Simulation summary

AgO2Tl (#166), temperature: 300
functional: HSE06
lattice thermal conductivity in its best direction at 300 K by the Boltzmann equation in HSE06: 11.60 W/(m K)
mean lattice thermal conductivity with one isotope of each element at 300 K by the Boltzmann equation in HSE06: 8.24 W/(m K)
share of the heat-carrying phonons' scattering that is by four-phonon collisions at 300 K by the Boltzmann equation in HSE06: 18.5 %
free path beyond which half of the heat is carried at 300 K by the Boltzmann equation in HSE06: 45.8 nm
lattice thermal conductivity along a at 300 K by the Boltzmann equation in HSE06: 6.52 W/(m K)
lattice thermal conductivity along b at 300 K by the Boltzmann equation in HSE06: 6.52 W/(m K)

MgZr(BO3)2 (R-3)
functional: HSE06
calculated least direct gap: 6.22 eV
density: 3.91 g/cm³
energy above competing phases: 28 meV/atom

Tl3AlCl6 (Cmc21)
functional: r2SCAN+rVV10
net moment: 0.00 μB/atom

zircon-type thulium vanadate
functional: PBEsol
bulk modulus: 149 GPa

LiGe2VO6 (P21/c)
functional: r²SCAN
volume: 11.0 Å³/atom
lab value: volume 11.04 Å³/atom (diffraction)

(110)-oriented BaCuTe2 surface (#129)
functional: r²SCAN
surface energy: 0.31 J/m2

Ag2AsKO4 (#121)
functional: HSE06
calculated least direct gap: 2.77 eV

AlInO3 (#194)
functional: r²SCAN
electrons' distance to the next band at their edge: 1.76 eV
holes' least distance to the next band, among the states near their edge: 0.12 eV
hole mass in the lightest direction: 1.20 mₑ
hole mass in the heaviest direction: 3.06 mₑ
distance from the holes' edge to the other spin's: 0.00 eV
holes' distance to the next band at their edge: 0.53 eV

GeO6Si2 (#15)
functional: HSE06
calculated least direct gap: 6.82 eV
calculated band gap with spin-orbit coupling: 6.63 eV

SSc2Se2 (#70), temperature: 300
functional: r²SCAN
lattice thermal conductivity along c at 300 K by the Boltzmann equation in r2SCAN: 4.04 W/(m K)

CsCl-type CdLa
functional: r²SCAN
volume: 30.4 Å³/atom
lab value: volume 29.89 Å³/atom (diffraction)

In5O8Zn (#216)
functional: r²SCAN
density: 6.76 g/cm³
energy above competing phases: 69 meV/atom
cohesive energy: 4.29 eV/atom
states at Fermi level: 0.08 per eV per atom